Computed values

formula	symmetry	system	expt.	functional	remark	result
rocksalt zirconium carbide	Fm-3m	+2.4% biaxial strain parallel to (110)	-	DFT (r2SCAN)	-	electronic density of states near the Fermi level (within about 0.2 eV) 0.134 states/eV per atom; energy relative to the unstrained structure 23.11 meV/atom; average in-plane stress (tensile positive) 11.41 GPa
FeCoPdCu	Pmmm	-	-	EAM (force field)	doubtful: it relaxed to a cell whose proportions differ from the given one's by over 8%; without LO-TO splitting	highest phonon wavenumber at q = 0 (without LO–TO splitting) 262 cm^-1
potassium niobate	P4mm	-	-	GW (G₀W₀@PBE)	-	calculated E_g^dir 3.706 eV
Hf3ZrS8	P-42m	-	-	SevenNet-l3i5 (machine-learned potential)	-	E_f -1.33 eV/atom
PdAu	R-3m	ε_[1-100] = +1.2%, uniaxial	-	rev-vdW-DF2	-	mean carrier speed at the Fermi energy 4.913 10⁵ m/s; energy relative to the unstrained structure 0.823 meV/atom; stress along the uniaxial loading direction (positive for tension) 1.311 GPa
Li2AsTaO6	R3	-	-	MACE-MPA-0+D3(BJ) (machine-learned potential)	-	minimum optical phonon frequency ω_min at the Γ point (imaginary modes negative) 122.2 cm^-1
MoWO5	Amm2	-	-	PET-OMAD-S (machine-learned potential)	without LO-TO splitting	highest phonon wavenumber at q = 0 (without LO–TO splitting) 775 cm^-1
rutile tungsten dioxide	P4_2/mnm	-	WO2 (P21/c): volume 11.09 Å³/atom (diffraction)	RPBE	-	atomic volume 11.4 Å³ per atom